First-principles data

We ran SCAN+rVV10 on trigonal HfZr3STe7 (space group P3m1) and found that its formation energy is -1.04 eV per atom.

We ran HSE06 hybrid DFT on monoclinic Cr2Ta2C3 (space group C2/m) and found that its elastic-constant Debye temperature TD is 601.1 K.

We ran PET-MAD-S 1.6 (machine-learned potential) on tetragonal Cs5AgCl4 (space group I4/mmm) (uniaxial strain ∥ [001]: +0.8%) and found that its strain energy is 0.261 meV atom⁻¹ and its uniaxial stress σ (positive in tension) is 0.226 GPa.

We ran r2SCAN meta-GGA on orthorhombic IrSiGe (space group Pmn2_1) and found that its lowest q = 0 optical phonon frequency ν_opt (minus sign if imaginary) is 69.53 cm⁻¹.

When Ca2Pb3Bi2O2 (space group P-4m2) is calculated with vdW-DF-cx, the elastic constant C33 is 58.43 GPa, the elastic constant C44 is 16.62 GPa, the νH is 0.334, the longitudinal acoustic velocity (polycrystalline average) is 3.110 km s⁻¹, the vt (polycrystal) is 1.554 km s⁻¹ and the elastic-constant Debye temperature TD is 174.8 K.

Experiment gives PbO2 (P42/mnm) a highest zone-centre phonon of 653 cm⁻¹ (Raman). When PbO2 (space group Pnma) is calculated with HSE06 hybrid DFT (remark: without LO-TO splitting), the maximum zone-center phonon frequency (no LO-TO splitting) is 583 cm⁻¹.

Experimentally, BeS (sphalerite, F-43m) has a formation enthalpy of -56.1 kcal/mol (powder). When BeS (space group P42/mnm) is calculated with RPA@r2SCAN, the formation energy is -1.33 eV per atom.

Experimentally, NaNbO3 (rhombic, Pbcm) has a formation enthalpy of -1325 kJ/mol (298 K). When tetragonal NaNbO3 (space group P4mm) is calculated with MACE-MPA-0 (machine-learned potential), the formation energy is -2.57 eV per atom.

We ran DFT (PBEsol) on orthorhombic Ca4SeS2Te (space group Pmmm) (remark: without LO-TO splitting) and found that its maximum zone-center phonon frequency (no LO-TO splitting) is 265 cm⁻¹.

When tetragonal CdZnGe2Sb4 (space group I-4) is calculated with optPBE-vdW, the cell volume per atom is 31.6 Å³ per atom.

We ran HSE06 hybrid DFT on orthorhombic BaSrCa2Si2 (space group Pmn2_1) and found that its cell volume per atom is 31.8 Å³ per atom.

We ran r2SCAN+rVV10 on monoclinic RbHI2 (space group C2/c) (lattice parameters set to CsHI2 values) (remark: without LO-TO splitting) and found that its maximum zone-center phonon frequency (no LO-TO splitting) is 859 cm⁻¹.

We ran HSE06 hybrid DFT on orthorhombic Sn2Ge3C (space group Imm2) (remark: without LO-TO splitting) and found that its maximum zone-center phonon frequency (no LO-TO splitting) is 650 cm⁻¹.

When tetragonal ordered Mg0.2Zn0.8Se (space group I-4) is calculated with r2SCAN meta-GGA, the unit-cell edge length a is 9.045 angstrom, the unit cell dimension c is 5.726 angstrom, the crystal density is 4.826 g cm⁻³ and the mean nearest-neighbour (NN) spacing is 2.466 angstrom.

We ran r2SCAN-L on hexagonal TiPtAl (space group P6_3/mmc) (uniaxial strain ∥ [11-20]: +2.4%) and found that its density of electronic states g(E) within roughly 0.2 eV on either side of the Fermi level is 0.667 states/eV per atom.

When NbCo (space group Pmma) is calculated with MACE-MPA-0 (machine-learned potential), the cell volume per atom is 14.2 Å³ per atom.

When tetragonal AgCuSb2S4 (space group I-42m) is calculated with DFT (PBEsol), the density of electronic states g(E) within roughly 0.2 eV on either side of the Fermi level is 0.267 states/eV per atom.

When tetragonal TaNi (space group P4/nmm) ((001) plane strained biaxially by -0.75%) is calculated with PET-MAD-S 1.6 (machine-learned potential), the lowest q = 0 optical phonon frequency ν_opt (minus sign if imaginary) is 135.6 cm⁻¹.

We ran HSE06 hybrid DFT on trigonal MgCd3Se3Te (space group P3m1) (lattice parameters set to MgZn3Se3Te values) and found that its theoretical bandgap energy is 1.36 eV.

We ran DFT (PBEsol) on cubic MgCa3O4 (space group P-43m) (lattice parameters set to MgCd3O4 values) (remark: without LO-TO splitting) and found that its maximum zone-center phonon frequency (no LO-TO splitting) is 507 cm⁻¹.

We ran r2SCAN meta-GGA on BaScAgSe3 (space group Cmcm) and found that its cell volume per atom is 25.6 Å³ per atom.

When MgCd2Zn2S5 (space group Imm2) (+1% biaxial strain in the (001) plane, other dimensions held) is calculated with PET-OMat-S (machine-learned potential), the lowest q = 0 optical phonon frequency ν_opt (minus sign if imaginary) is 46.05 cm⁻¹.

When orthorhombic YZn2 (space group Imma) is calculated with SevenNet-0 (machine-learned potential), the bulk elastic modulus is 62 GPa.

We ran PET-OMAD-S (machine-learned potential) on Cu2Ga3 (space group P-3m1) (+0.75% uniaxial strain along [0001]) and found that its strain energy is 0.234 meV atom⁻¹ and its uniaxial stress σ (positive in tension) is 0.649 GPa.